{"formula": "InGaScAlO6", "sg": "Cm", "case": "+1.2% biaxial strain in the (001) plane", "xc": "BLYP", "computed smallest valence-to-conduction band gap at the same k-point [eV]": 2.233}
{"formula": "NiAs-type CrTe", "sg": "P63/mmc", "case": "-1.2% biaxial strain in the (11-20) plane", "xc": "BLYP", "net magnetization [μB/atom]": 1.60, "observed": "unstrained CrTe (hexagonal pyrrhotite structure, P63/mmc): saturation moment per atom = 1.2 μB (0 K)"}
{"formula": "L10 NiFe", "sg": "P4/mmm", "xc": "MEAM (force field)", "modulus of rigidity (Hill average) [GPa]": 70.91, "Young's modulus E in the Hill approximation [GPa]": 188.0, "C11 [GPa]": 332.9, "C12 [GPa]": 90.91, "C13 [GPa]": 111.0, "C33 [GPa]": 325.6}
{"formula": "fluorite-type SrCl2", "sg": "Fm-3m", "xc": "GGA-PBE", "V/N [Å³ per atom]": 29.0, "observed": "volume = 28.23 Å³/atom (diffraction)"}
{"formula": "MoW₃Se₃Te₅", "sg": "Pm", "case": "+1.6% strain along [010], no Poisson relaxation", "xc": "DFT-LDA", "N(E) within ~0.4 eV of EF [states/eV per atom]": 0.288}
{"formula": "half-Heusler BiNiSc", "sg": "F4̄3m", "xc": "r²SCAN", "V/N [Å³ per atom]": 20.0}
{"formula": "CoSe", "sg": "P6₃/mmc", "case": "under an applied pressure of 4 GPa", "xc": "vdW-DF-C09", "remark": "without LO-TO splitting", "highest-frequency Γ mode without LO–TO splitting [cm^-1]": 224}
{"formula": "TaNiSr₂O₆", "sg": "Fm3̄m", "xc": "PBE+U", "V/N [Å³ per atom]": 12.7}
{"formula": "BiCuK₂Br₆", "sg": "Fm3̄m", "case": "under an applied pressure of 2 GPa", "xc": "GGA-PBE", "remark": "without LO-TO splitting", "highest-frequency Γ mode without LO–TO splitting [cm^-1]": 193}
{"formula": "PtPd2Ni3Si3", "sg": "Pm", "case": "+2% biaxial strain in the (001) plane, other dimensions held", "xc": "MACE-MPA-0 (machine-learned potential)", "strain energy Es [meV/atom]": 10.89, "mean in-plane stress (negative in compression) [GPa]": 6.258}
{"formula": "ZrHfSrBaO₆", "sg": "Pmmm", "xc": "HSE", "computed smallest valence-to-conduction band gap at the same k-point [eV]": 4.965}
{"formula": "Li₃Na₃Cl₄I₂", "sg": "P2/m", "case": "+3% (100) biaxial strain", "xc": "HSE06@PBE", "computed band-gap energy [eV]": 3.72}
{"formula": "WGd₃O₆Cl₃", "sg": "P6₃/m", "xc": "PBE+U", "unit-cell parameter a [angstrom]": 9.244, "c lattice constant [angstrom]": 5.340, "observed": "a = 9.126, c = 5.267 Å (single crystal, single-crystal XRD)"}
{"formula": "ZnMg", "sg": "Pm3̄m", "xc": "DFT-LDA", "remark": "doubtful: it includes the strain energy of another functional's geometry", "energy relative to the P63/mmc phase [meV/atom]": 16.25}
{"formula": "WC-type MoN", "sg": "P6̄m2", "xc": "GGA-PBE", "remark": "without LO-TO splitting", "highest-frequency Γ mode without LO–TO splitting [cm^-1]": 487}
{"formula": "demicheleite-(I) (BiSI)", "case": "uniaxial strain ∥ [010]: +3%", "xc": "r2SCAN+D4", "strain energy Es [meV/atom]": 3.972, "σ_uniaxial (tensile > 0) [GPa]": 1.326}
{"formula": "NbFeBa₂O₆", "sg": "P4/mmm", "case": "uniaxial strain ∥ [001]: +1.2%", "xc": "GGA-PBEsol", "remark": "not the ground state", "N(E) within ~0.2 eV of EF [states/eV per atom]": 0.252, "DOS spin polarization near EF [%]": -45.17, "largest local spin magnetic moment μ_spin [μ_B]": 3.091, "strain energy Es [meV/atom]": 0.738, "σ_uniaxial (tensile > 0) [GPa]": 1.492}
{"formula": "ScN", "sg": "P6₃/mmc", "case": "P3̄m1 before relaxation", "xc": "MACE-MPA-0 (machine-learned potential)", "V/N [Å³ per atom]": 11.4, "observed": "ScN (Fm-3m): volume = 11.46 Å³/atom (diffraction)"}
{"formula": "BN", "sg": "Fmm2", "case": "under an applied pressure of 4 GPa", "xc": "DFT-LDA", "lowest Γ-point phonon frequency excluding acoustic modes (imaginary reported as negative) [cm^-1]": 732.0}
{"formula": "Cd₂SSe", "sg": "C2/m", "case": "in the unit cell of Mn₂SSe", "xc": "GGA-PBEsol", "remark": "doubtful", "N(E) within ~0.4 eV of EF [states/eV per atom]": 0.128}
{"formula": "GeSiO₄", "sg": "P1", "case": "C2-type order, 75% pairs of dissimilar atoms", "xc": "GGA-PBE", "remark": "doubtful", "average nearest-neighbor distance [angstrom]": 1.669}
{"formula": "WTiLi₂O₆", "sg": "R3", "xc": "MACE-MPA-0 (machine-learned potential)", "remark": "without LO-TO splitting", "highest-frequency Γ mode without LO–TO splitting [cm^-1]": 889}
{"formula": "Te₃MoO₁₂", "sg": "Im3̄m", "xc": "GGA-PBEsol", "remark": "doubtful", "E_form [eV atom⁻¹]": -1.08}
{"formula": "CoAl₂", "sg": "P3̄m1", "xc": "GGA-PBEsol", "remark": "without LO-TO splitting", "highest-frequency Γ mode without LO–TO splitting [cm^-1]": 391}
{"formula": "Pt₂TeSe₃", "sg": "P2/m", "case": "+2% (001) biaxial strain", "xc": "r2SCAN+D3(BJ)", "V/N [Å³ per atom]": 21.8}
{"formula": "Zn₃GeO₄", "sg": "R3m", "case": "+1% (0001) biaxial strain", "xc": "DFT-LDA", "V/N [Å³ per atom]": 12.0}
{"formula": "HfSi3O8", "sg": "Fmm2", "case": "at 6 GPa", "xc": "GGA-PBE", "computed smallest valence-to-conduction band gap at the same k-point [eV]": 4.956}
{"formula": "WTiMo2Te8", "sg": "Pmm2", "case": "-1.5% uniaxial strain along [100]", "xc": "rev-vdW-DF2", "distance from titanium to the furthest atom in its first coordination sphere [angstrom]": 2.794, "average transverse strain [%]": 0.532}
{"formula": "Si₂HfMo₂N₅", "sg": "R3m", "xc": "r²SCAN", "remark": "doubtful: it includes the strain energy of another functional's geometry", "E_form [eV atom⁻¹]": -0.56}
{"formula": "Li3Fe3PdO8", "sg": "R-3m", "xc": "PET-OMat-S (machine-learned potential)", "remark": "without LO-TO splitting", "highest-frequency Γ mode without LO–TO splitting [cm^-1]": 561}
{"formula": "Bi₄CuAu₃", "sg": "P2/m", "xc": "PET-MAD-S 1.6 (machine-learned potential)", "V/N [Å³ per atom]": 24.7}
{"formula": "Zn₂GeSiN₄", "sg": "P2₁", "case": "+0.5% (001) biaxial strain", "xc": "GGA-PBE", "strain energy Es [meV/atom]": 0.627, "mean in-plane stress (negative in compression) [GPa]": 1.777}